{"formula": "Sn3PtS3Se5", "sg": "P3m1", "xc": "r²SCAN+rVV10", "calculated widest DOS gap near the Fermi level E_F [eV]": 0.462, "calculated electronic gap between occupied and empty levels [eV]": 0.462}
{"formula": "α-PbO2", "sg": "Pbcn", "case": "Zn substituting for Pb, 1 in 8", "xc": "r²SCAN+rVV10", "total spin moment m_s of the cell [μB]": 2.031, "maximum site-projected spin moment [μB]": 0.545}
{"formula": "Mg3Y4Bi", "sg": "R-3m", "case": "(11-20) face, t_film = 5.3 Å", "xc": "HSE12s", "remark": "doubtful: it includes the strain energy of another functional's geometry", "specific surface energy [J m⁻²]": 0.85}
{"formula": "RhPt5In2", "sg": "Pbam", "case": "neutral antisite Pt on the Rh sublattice, 32-atom supercell, referenced to the pure elements", "xc": "PET-OMat-S (machine-learned potential)", "formation enthalpy [eV]": -0.28}
{"formula": "Fr2Cs2CuBr3", "sg": "Cmmm", "xc": "PBEsol", "mean interatomic distance between cesium and its 6 nearest neighbouring atoms [Å]": 3.627}
{"formula": "Mg2Sc2Ir4B", "sg": "I4/mmm", "case": "(101) surface, 14.0 Å film", "xc": "optB88-vdW", "N(E) within ~0.2 eV of E_F [states/eV per atom]": 0.281}
{"formula": "AmCl3 (americium(III) chloride)", "sg": "P63/m", "case": "(0001) face, t_film = 6.2 Å", "xc": "r2SCAN", "ionization potential [eV]": 6.35}
{"formula": "Ag3AuSe2", "sg": "R32", "xc": "HSE06", "remark": "doubtful", "calculated band gap [eV]": 0.60, "expt.": "Ag3AuSe2 (I4132): band gap 0.9 eV (powder, diffuse reflectance)"}
{"formula": "Zr3PtPd2Al3", "sg": "P-62m", "case": "(10-10) face, t_film = 6.0 Å", "xc": "r2SCAN", "specific surface energy [J m⁻²]": 2.00}
{"formula": "Ba2HoNbO6", "sg": "Fm-3m", "xc": "HISS", "magnetization M [μB per atom]": 0.40}
{"formula": "BaGd2PdO5", "sg": "P4/mbm", "case": "(101) surface, 6.5 Å film", "xc": "PBEsol", "maximum site-projected spin moment [μB]": 6.852}
{"formula": "YbNiAl", "sg": "P-62m", "case": "(10-10) face, t_film = 17.1 Å", "xc": "r²SCAN+rVV10", "remark": "doubtful", "N(E) within ~0.2 eV of E_F [states/eV per atom]": 1.579}
{"formula": "Zr2Br3Cl3", "sg": "P-62m", "case": "S atom occupying a Br lattice site, 1/9 substitution", "xc": "HSE06+D3(BJ)", "calculated widest DOS gap near the Fermi level E_F [eV]": 0.777, "calculated electronic gap between occupied and empty levels [eV]": 0.000}
{"formula": "MgNbOsGa", "sg": "F-43m", "case": "neutral antisite Nb on the Mg sublattice, simulation box of 32 atoms", "xc": "r²SCAN+rVV10", "remark": "doubtful: the moment doesn't fit the electron count, so bands are partly filled on this k-mesh", "total spin moment m_s of the cell [μB]": 1.668, "maximum site-projected spin moment [μB]": 0.685}
{"formula": "arsenopyrite-type RhP2", "sg": "P21/c", "case": "(100) surface, 5.3 Å film", "xc": "rev-vdW-DF2", "E_vac − E_F [eV]": 5.22}
{"formula": "LaAgCdP2", "sg": "P3m1", "case": "neutral Cd-on-P antisite (next to 1 Ag, 3 Cd and 3 La), 30-atom cell, from the pure elements", "xc": "BLYP+D3", "formation enthalpy [eV]": 2.52}
{"formula": "MgV2Ga4", "sg": "I4/mmm", "case": "Ta atom occupying a vanadium lattice site, 1/8 substitution", "xc": "PBEsol", "remark": "doubtful", "near-E_F spin polarization [%]": -1.21, "total spin moment m_s of the cell [μB]": 0.198, "maximum site-projected spin moment [μB]": 0.977}
{"formula": "Te2As2S", "sg": "R-3m", "case": "sheet, 3 layers", "xc": "r²SCAN+D3(BJ)", "conduction-band effective mass [mₑ]": 0.09}
{"formula": "Ir4Al", "case": "(100)-cut slab, ~9 Å thick ({310} of the parent cubic lattice)", "xc": "BEEF-vdW", "N(E) within ~0.2 eV of E_F [states/eV per atom]": 0.961}
{"formula": "La5RuSn2", "sg": "Pbam", "case": "(010) face, t_film = 12.5 Å", "xc": "HSE12s", "calculated band gap [eV]": 0.00}
{"formula": "La2TaNbO8", "sg": "P2", "case": "P atom occupying an O lattice site (site 1 of 4), 6.25% P-doped", "xc": "PBEsol", "calculated widest DOS gap near the Fermi level E_F [eV]": 0.931, "calculated electronic gap between occupied and empty levels [eV]": 0.183}
{"formula": "ZrPdSn", "sg": "Pnma", "case": "(010) face, t_film = 9.0 Å", "xc": "rev-vdW-DF2", "remark": "doubtful: it includes the strain energy of another functional's geometry", "specific surface energy [J m⁻²]": 1.46}
{"formula": "FePtPd6Ni8", "sg": "Cmmm", "xc": "SOGGA", "N(E) within ~0.4 eV of E_F [states/eV per atom]": 1.331, "near-E_F spin polarization [%]": -52.21, "maximum site-projected spin moment [μB]": 3.073}
{"formula": "Sc3Ag3InSe8", "sg": "R-3m", "case": "neutral Sc interstitial, 30-atom cell", "xc": "r²SCAN+D3(BJ)-ATM", "N(E) within ~0.4 eV of E_F [states/eV per atom]": 0.157}